How well do first-principles methods describe K4Ni(N3)6·2H2O (P-1)?

Volume: expt.: 13.71 Å³/atom (diffraction) | calculated: r2SCAN 13.46 Å³/atom